Task: estimate the HSE06 result for Al3Ni2Ru (space group #164).
Answer: atomic volume 12.3 Å^3/atom

Q: What does SevenNet-0 (machine-learned potential) give for CdCu2SiS2Te2 (space group #5)?
A: The atomic volume is 23.7 Å^3/atom.

Q: What does rev-vdW-DF2 give for CrCu2Se4 (space group #121) (uniaxially strained by +1% along [001])?
A: The atomic volume is 22.0 Å^3/atom.

Q: What does PBEsol give for In2NiIr2Zr3Mg (space group #38)?
A: The atomic volume is 18.0 Å^3/atom.

Q: What does r2SCAN give for Sc2TlRbSe4 (space group #187)?
A: The atomic volume is 26.9 Å^3/atom.

Q: What does r²SCAN+rVV10 give for Lu2SeO5 (space group #39)?
A: The atomic volume is 13.5 Å^3/atom.

Q: What does PBEsol give for Sr2SbTaO6 (space group #225) (at p = 6 GPa)?
A: The atomic volume is 14.2 Å^3/atom.

Task: estimate the PET-OMat-S (machine-learned potential) result for GaInP2 (space group #25).
Answer: atomic volume 19.3 Å^3/atom

Task: estimate the PET-OMat-S (machine-learned potential) result for Ba2MnTaO6 (space group Fm-3m).
Answer: atomic volume 13.9 Å^3/atom

Q: What does HSE06 give for Zn5Hg2O7 (space group #119)?
A: The atomic volume is 13.3 Å^3/atom.

Q: What does PBEsol give for MgPb2Se3 (space group #71) (biaxially strained by +1% in the (001) plane)?
A: The atomic volume is 26.1 Å^3/atom.

Q: What does HSE03 give for zinc-blende cadmium sulfide?
A: The atomic volume is 25.7 Å^3/atom.
When it is measured, the volume is 24.81 Å³/atom (diffraction).

Task: estimate the r²SCAN+D4 result for C6H14N4O4S2 (space group #2).
Answer: atomic volume 10.1 Å^3/atom
In the lab, C6H14N4O4S2 (P-1) shows a volume of 10.37 Å³/atom (100 K, diffraction).

Q: What does PET-OMAD-S (machine-learned potential) give for D022 NbAl3 (space group I4/mmm) (+1% biaxial strain in the (110) plane)?
A: The atomic volume is 15.9 Å^3/atom.

Task: estimate the PET-OMat-S+D3(BJ) (machine-learned potential) result for SnGe2SSe5 (space group #8).
Answer: atomic volume 23.1 Å^3/atom

Task: estimate the SevenNet-l3i5+D3(BJ) (machine-learned potential) result for Hf2La2SiO9 (space group #12).
Answer: atomic volume 13.6 Å^3/atom

Q: What does PBEsol give for Ga2Pt4TiMg (space group #38)?
A: The atomic volume is 15.2 Å^3/atom.

Q: What does r2SCAN give for Cd2La2Ge (space group #63) (uniaxially strained by +0.75% along [100])?
A: The atomic volume is 28.5 Å^3/atom.

Task: estimate the N12 result for InCuCo (space group #107) (at p = 8 GPa).
Answer: atomic volume 13.1 Å^3/atom

Q: What does PBEsol give for Al8Fe4La (space group #139) (biaxially strained by -2.25% in the (001) plane)?
A: The atomic volume is 14.2 Å^3/atom.

Q: What does PBEsol give for Mn3Nb2Ti (space group #123)?
A: The atomic volume is 13.5 Å^3/atom.

Task: estimate the r2SCAN result for In4AuCo2Ti4 (space group #10).
Answer: atomic volume 17.5 Å^3/atom

Task: estimate the HSE06 result for Cu4La2P3 (space group #119).
Answer: atomic volume 18.2 Å^3/atom

Task: estimate the PBEsol result for NaAgSe (space group Cmme).
Answer: atomic volume 26.7 Å^3/atom

Task: estimate the PET-OMat-S (machine-learned potential) result for LiNiAs (space group #216).
Answer: atomic volume 14.3 Å^3/atom

Task: estimate the r2SCAN result for Ag5SbTe4 (space group #12).
Answer: atomic volume 26.3 Å^3/atom

Task: estimate the r2SCAN result for InSc3N4 (space group #15) (biaxially strained by +3% in the (001) plane).
Answer: atomic volume 12.3 Å^3/atom

Q: What does PBEsol give for Ir4WTi5 (space group #123)?
A: The atomic volume is 14.8 Å^3/atom.

Task: estimate the PET-OMAD-S (machine-learned potential) result for Au3LaAs2 (space group #12).
Answer: atomic volume 20.9 Å^3/atom

Q: What does PBEsol give for TaV3Ni4 (space group Pmm2)?
A: The atomic volume is 12.3 Å^3/atom.

Q: What does r2SCAN give for BaSiO3 (space group P212121) (-2.4% biaxial strain in the (100) plane)?
A: The atomic volume is 15.5 Å^3/atom.

Q: What does PBEsol give for MnCuRb2Cl6 (space group #164) (remark: doubtful)?
A: The atomic volume is 24.2 Å^3/atom.